First-principles data

At the r2SCAN+D3(BJ) level, Br substituting for Se (site 3 of 3) in In4Se3S (space group P3m1) (16.7% Br) shows an average nearest-neighbor distance at the 3-coordinate dopant site of 2.925 Å and a volume change per atom of -0.071 %.
At the HSE12 level, the (110) surface of Al3MnNi2 (space group P4/mmm) (4.0 Å slab) shows a theoretical bandgap energy of 0.00 eV.
At the r2SCAN+rVV10 level, a neutral copper-on-chromium antisite defect in Cr2CuO4 (space group Fd-3m) (28-site supercell) (remark: doubtful) shows an average DOS within approximately ±0.4 eV of the Fermi level of 0.461 states/eV per atom, a spin polarisation in the vicinity of the Fermi level of 99.17 %, a M_tot per cell of 15 μ_B and a largest local spin magnetic moment μ_spin of 2.438 μ_B.
According to r²SCAN, Cd2Ga8P8SSe (space group Pm) has a mh* (harmonic average over directions) of 0.247 m0 and a mixing energy relative to CdGa4P4S and CdGa4P4Se in the R3m structure of 0.225 meV/atom.
According to PBEsol+D3, the (110) surface of NaO (space group Cmce) (8.6 Å slab) has an electron affinity of 0.70 eV.
According to HSE06, B4RuW (space group P-6m2) has a theoretical bandgap energy of 0.00 eV.
According to r2SCAN-L, Ca2Pt4ScSi3 (space group C222) has an average DOS within approximately ±0.4 eV of the Fermi level of 0.539 states/eV per atom.
At the MS2 level, Cd substituting for Al (next to 3 As and 1 P) in Al2BPAs2 (space group P3m1) (1 in 8) (remark: doubtful: it includes the strain energy of another functional's geometry) shows an energy of substitution of 2.05 eV.
According to PBEsol, the (110) surface of AgHf2Pd3 (space group P4mm) (7.3 Å slab) has a surface energy of 1.69 J/m².
According to r²SCAN, a manganese dopant on a titanium site in PoTi (space group P63/mmc) (1 out of 18) (remark: doubtful: the cell isn't fully relaxed) has an energy of substitution of -5.06 eV.
According to MACE-MPA-0 (machine-learned potential), Cr2NRh (space group R3m) has a GH of 98.51 GPa, a Hill-averaged Young's modulus of 251.3 GPa, a C11 of 295.6 GPa, a C12 of 111.2 GPa, a C13 of 128.3 GPa and a C33 of 364.8 GPa.
At the HISS level, the (11-20) surface of W2RuNi2Si4 (space group P3m1) (7.8 Å film) shows a theoretical bandgap energy of 0.00 eV.
At the OFR2 level, a sulfur dopant on a nitrogen site (site 2 of 2) in CCr4N3Nb4 (space group Amm2) (1 out of 6) shows an average DOS within approximately ±0.4 eV of the Fermi level of 0.430 states/eV per atom.
According to PBEsol, TaNb5Co7 (space group R3m) has an enthalpy of formation of -0.23 eV/atom.
According to r²SCAN, Ge substituting for In (site 2 of 2) in In4Ga2P3Sb3 (space group P1) (1 in 8) has a theoretical occupied-unoccupied gap of 0.000 eV.
According to PBEsol, the (11-20) surface of In2Ga2P3As (space group P3m1) (10.1 Å film) has a surface energy of 0.53 J/m².
According to AM05, a neutral yttrium interstitial in AsSe3Y4 (space group Pm-3m) (32-atom supercell, elemental reference states) (remark: doubtful: it includes the strain energy of another functional's geometry) has a formation energy E_f of 5.09 eV.
At the MACE-MPA-0+D3(BJ) (machine-learned potential) level, the (010) surface of AgO8ScTe2 (space group Cmmm) (10.7 Å slab) shows a surface energy of 0.42 J/m².
At the HSE06 level, a neutral phosphorus vacancy defect in MnNi5P (space group P4/mmm) (28-atom supercell, elemental reference states) (remark: doubtful: it includes the strain energy of another functional's geometry) shows a formation energy E_f of 3.87 eV.
According to MACE-MPA-0 (machine-learned potential), the (10-10) surface of Au2La3Mg3Pd (space group P-62m) (13.4 Å slab) has a surface energy of 0.81 J/m².
At the PET-OMAD-S (machine-learned potential) level, the (11-20) surface of Nb3VN4 (space group P3m1) (4.7 Å film) shows a surface energy of 1.33 J/m².
At the SG4 level, the (001) surface of Cl4SrZn (space group I41/a) (3.6 Å slab) shows an electron affinity of 2.67 eV.
At the HSE06 level, a neutral zinc interstitial in O3SnZn (space group R32) (40-site supercell) shows a theoretical widest band gap in the vicinity of the Fermi level of 2.461 eV and a theoretical occupied-unoccupied gap of 0.000 eV. In experiments on undoped O3SnZn (R-3), the optical gap is 3.7 eV (at an unstated temperature, by optical absorption).
According to PBEsol, AlCuPd2 (space group I4/mmm) has an average DOS within approximately ±0.4 eV of the Fermi level of 0.255 states/eV per atom.
At the r2SCAN+D3(BJ) level, a neutral titanium vacancy defect in tetragonal BaO3Ti (space group P4mm) (40-site supercell) shows a M_tot per cell of 4 μ_B and a largest local spin magnetic moment μ_spin of 0.531 μ_B.
At the HSE12s level, the (100) surface of Ga2IrLa5 (space group Pbam) (7.9 Å slab) (remark: doubtful: it includes the strain energy of another functional's geometry) shows a surface energy of 0.70 J/m².
At the HSE06 level, the (11-20) surface of RbY2TlS4 (space group P-6m2) (8.0 Å film) shows a theoretical minimum direct band gap of 3.279 eV.
At the r²SCAN level, Hf4V4SiGe3 (space group Amm2) shows an avg. distance from Si to its 9 NNs of 2.650 Å.
At the LDA level, a neutral Mg vacancy in CaMgZn2Al2 (space group P-3m1) (36-atom cell) shows an average DOS within approximately ±0.4 eV of the Fermi level of 0.408 states/eV per atom.
According to r2SCAN+SOC, a neutral tantalum-on-niobium antisite defect in NbTa2W3 (space group Cmmm) (36-site supercell) has an average DOS within approximately ±0.4 eV of the Fermi level of 0.732 states/eV per atom.
At the PBEsol level, CdMg2O4Zn (space group Cm) (remark: doubtful) shows a mh* (harmonic average over directions) of 0.751 m0.
At the WC level, the (10-10) surface of PdYZn (space group P-62m) (12.5 Å slab) shows an average DOS within approximately ±0.2 eV of the Fermi level of 0.737 states/eV per atom.